compound  space group  theory  result  measured
HfWSi  P3m1  DFT (PBEsol)  resistivity times mean free path, ρλ (mean over directions) 18.51 10⁻¹⁶ Ω m²; resistivity times mean free path, ρλ (in the basal plane) 15.11 10⁻¹⁶ Ω m²; resistivity times mean free path, ρλ (along c) 33.69 10⁻¹⁶ Ω m²; Poisson's ratio (Hill average) 0.395; longitudinal speed of sound in a polycrystal 4.159 km/s; transverse speed of sound in a polycrystal 1.731 km/s  -
Ti3CN  R3m  DFT (PBEsol)  resistivity times mean free path, ρλ (mean over directions) 14.03 10⁻¹⁶ Ω m²; resistivity times mean free path, ρλ (in the basal plane) 13.03 10⁻¹⁶ Ω m²; resistivity times mean free path, ρλ (along c) 16.57 10⁻¹⁶ Ω m²  -
Na  P63/mmc  DFT (r2SCAN)  resistivity times mean free path, ρλ (mean over directions) 14.31 10⁻¹⁶ Ω m²; resistivity times mean free path, ρλ (in the basal plane) 14.27 10⁻¹⁶ Ω m²; resistivity times mean free path, ρλ (along c) 14.39 10⁻¹⁶ Ω m²; Poisson's ratio (Hill average) 0.330; longitudinal speed of sound in a polycrystal 3.377 km/s; transverse speed of sound in a polycrystal 1.701 km/s  Na (Im-3m): Poisson's ratio = 0.32 (polycrystal), longitudinal speed of sound = 3310 m/s (293 K), transverse speed of sound = 1.7 km/s (293 K)
HfZrC  R3m  DFT (PBEsol)  resistivity times mean free path, ρλ (mean over directions) 14.58 10⁻¹⁶ Ω m²; resistivity times mean free path, ρλ (in the basal plane) 12.90 10⁻¹⁶ Ω m²; resistivity times mean free path, ρλ (along c) 19.73 10⁻¹⁶ Ω m²; Poisson's ratio (Hill average) 0.266; longitudinal speed of sound in a polycrystal 5.001 km/s; transverse speed of sound in a polycrystal 2.824 km/s  -
HfTiC  R3m  DFT (PBEsol)  resistivity times mean free path, ρλ (mean over directions) 13.38 10⁻¹⁶ Ω m²; resistivity times mean free path, ρλ (in the basal plane) 11.75 10⁻¹⁶ Ω m²; resistivity times mean free path, ρλ (along c) 18.54 10⁻¹⁶ Ω m²; Poisson's ratio (Hill average) 0.259; longitudinal speed of sound in a polycrystal 5.240 km/s; transverse speed of sound in a polycrystal 2.988 km/s  -
TiMoN2  P-6m2  DFT (PBEsol)  resistivity times mean free path, ρλ (mean over directions) 10.35 10⁻¹⁶ Ω m²; resistivity times mean free path, ρλ (in the basal plane) 9.223 10⁻¹⁶ Ω m²; resistivity times mean free path, ρλ (along c) 13.69 10⁻¹⁶ Ω m²; Poisson's ratio (Hill average) 0.275; longitudinal speed of sound in a polycrystal 8.667 km/s; transverse speed of sound in a polycrystal 4.827 km/s  -
ZrMoN2  P-6m2  DFT (PBEsol)  resistivity times mean free path, ρλ (mean over directions) 13.43 10⁻¹⁶ Ω m²; resistivity times mean free path, ρλ (in the basal plane) 12.26 10⁻¹⁶ Ω m²; resistivity times mean free path, ρλ (along c) 16.62 10⁻¹⁶ Ω m²; Poisson's ratio (Hill average) 0.305; longitudinal speed of sound in a polycrystal 7.629 km/s; transverse speed of sound in a polycrystal 4.041 km/s  -
Ti2PtAl  P3m1  DFT (PBEsol)  resistivity times mean free path, ρλ (mean over directions) 13.75 10⁻¹⁶ Ω m²; resistivity times mean free path, ρλ (in the basal plane) 10.17 10⁻¹⁶ Ω m²; resistivity times mean free path, ρλ (along c) 46.52 10⁻¹⁶ Ω m²; Poisson's ratio (Hill average) 0.315; longitudinal speed of sound in a polycrystal 5.265 km/s; transverse speed of sound in a polycrystal 2.739 km/s  -
MoRuCo2  P4/mmm  DFT (PBEsol)  resistivity times mean free path, ρλ (mean over directions) 8.694 10⁻¹⁶ Ω m²; resistivity times mean free path, ρλ (in the basal plane) 10.22 10⁻¹⁶ Ω m²; resistivity times mean free path, ρλ (along c) 6.695 10⁻¹⁶ Ω m²; Poisson's ratio (Hill average) 0.265; longitudinal speed of sound in a polycrystal 6.971 km/s; transverse speed of sound in a polycrystal 3.943 km/s  -
TaVC  P3m1  DFT (r2SCAN)  resistivity times mean free path, ρλ (mean over directions) 23.05 10⁻¹⁶ Ω m²; resistivity times mean free path, ρλ (in the basal plane) 24.38 10⁻¹⁶ Ω m²; resistivity times mean free path, ρλ (along c) 20.80 10⁻¹⁶ Ω m²; Poisson's ratio (Hill average) 0.284; longitudinal speed of sound in a polycrystal 6.186 km/s; transverse speed of sound in a polycrystal 3.397 km/s  -
PdCuSn2  P-3m1  DFT (r2SCAN)  resistivity times mean free path, ρλ (mean over directions) 10.36 10⁻¹⁶ Ω m²; resistivity times mean free path, ρλ (in the basal plane) 9.418 10⁻¹⁶ Ω m²; resistivity times mean free path, ρλ (along c) 12.96 10⁻¹⁶ Ω m²; Poisson's ratio (Hill average) 0.346; longitudinal speed of sound in a polycrystal 4.133 km/s; transverse speed of sound in a polycrystal 2.003 km/s  -
TiNbN  P3m1  DFT (PBEsol)  resistivity times mean free path, ρλ (mean over directions) 29.57 10⁻¹⁶ Ω m²; resistivity times mean free path, ρλ (in the basal plane) 32.98 10⁻¹⁶ Ω m²; resistivity times mean free path, ρλ (along c) 24.51 10⁻¹⁶ Ω m²; Poisson's ratio (Hill average) 0.290; longitudinal speed of sound in a polycrystal 7.493 km/s; transverse speed of sound in a polycrystal 4.075 km/s  -
body-centered cubic Nb  -  DFT (r2SCAN)  resistivity times mean free path, ρλ (mean over directions) 3.967 10⁻¹⁶ Ω m²  product of resistivity and mean free path = 3.72 10⁻¹⁶ Ω m² (the material constant of Mayadas et al.)
NiAg3  P-6m2  DFT (PBEsol)  resistivity times mean free path, ρλ (mean over directions) 9.059 10⁻¹⁶ Ω m²; resistivity times mean free path, ρλ (in the basal plane) 7.785 10⁻¹⁶ Ω m²; resistivity times mean free path, ρλ (along c) 13.46 10⁻¹⁶ Ω m²; Poisson's ratio (Hill average) 0.351; longitudinal speed of sound in a polycrystal 4.326 km/s; transverse speed of sound in a polycrystal 2.070 km/s  -
AuAg2Sn  P-6m2  DFT (PBEsol)  resistivity times mean free path, ρλ (mean over directions) 9.355 10⁻¹⁶ Ω m²; resistivity times mean free path, ρλ (in the basal plane) 8.385 10⁻¹⁶ Ω m²; resistivity times mean free path, ρλ (along c) 12.18 10⁻¹⁶ Ω m²; Poisson's ratio (Hill average) 0.432; longitudinal speed of sound in a polycrystal 3.173 km/s; transverse speed of sound in a polycrystal 1.095 km/s  -
TaRhAl2  P4/mmm  DFT (PBEsol)  resistivity times mean free path, ρλ (mean over directions) 11.01 10⁻¹⁶ Ω m²; resistivity times mean free path, ρλ (in the basal plane) 9.734 10⁻¹⁶ Ω m²; resistivity times mean free path, ρλ (along c) 14.92 10⁻¹⁶ Ω m²; Poisson's ratio (Hill average) 0.316; longitudinal speed of sound in a polycrystal 5.509 km/s; transverse speed of sound in a polycrystal 2.855 km/s  -